Computed values

formula  space group  system  theory  remark  calculated Eg^dir [eV]  experimental value
tetragonal BaTiO3  P4mm  -1.5% biaxial strain in the (100) plane  PBE+U  -  2.555  unstrained BaTiO3 (tetragonal, P4mm): smallest direct gap 3.13 eV (single crystal, 298 K, from k^2 extrapolation, optical absorption edge)
NbFeP  F-43m  -  HSE06  -  2.251  -
zirconium(IV) selenide (ZrSe2)  P4_2/nmc, no. 137  -  HSE06@PBE  -  1.490  ZrSe2 (P-3m1): smallest direct gap 1.61 eV
orthorhombic plumbous chloride  -  +3.6% biaxial strain in the (010) plane, other dimensions held  HSE06@PBE  -  4.942  PbCl2 (Pnma): band gap 4.86 eV (probably a direct gap, at an unstated temperature, from optical spectra, on microcrystals embedded in NaCl)
MgCdZn3O5  R3m, no. 160  -3% biaxial strain in the (10-10) plane  PBE  -  0.473  -
Sc2AlIn3N6  P1  -  PBE  -  1.674  -
TiMo3S8  P-6m2, no. 187  -  GFN1-xTB (tight binding)  doubtful: it relaxed to a cell whose proportions differ from the given one's by over 8%  0.573  -
lanthanum lutetium oxide (LaLuO3)  P3m1, no. 156  +1.5% biaxial strain in the (0001) plane  GW (G0W0 from PBE)  doubtful: the result may have an error that comes from the set-up or the analysis  5.480  LaLuO3 (Pnma): optical gap 5.6 eV (at an unstated temperature, on a single crystal)
GaAl2N3  P3m1, no. 156  -  GW (G0W0 from PBEsol)  -  4.375  GaAl2N3 (alloy, P63mc): band gap 4.87 eV (film, optical transmittance and reflectance)
CaCdZnS3  P3m1  -  PBEsol+D3  -  1.734  -
ScInGa2O6  P-3m1, no. 164  -3% biaxial strain in the (10-10) plane  GW (G0W0 from PBE)  -  4.072  -
AlIn2N3  P-3m1  -  PBE0  -  2.746  -
Al3P2As  Cm  on the lattice of Ga3P2As  HSE06@PBE  -  2.701  -
Ga4AlPAs4  Cm, no. 8  +2.25% biaxial strain in the (001) plane, other dimensions held  PBEsol  -  0.549  -
LiTlBr2  P4/mmm  -  LAK  -  2.630  -
MoSSe  P-6m2, no. 187  -2.4% biaxial strain in the (0001) plane, other dimensions held  r2SCAN  -  1.267  -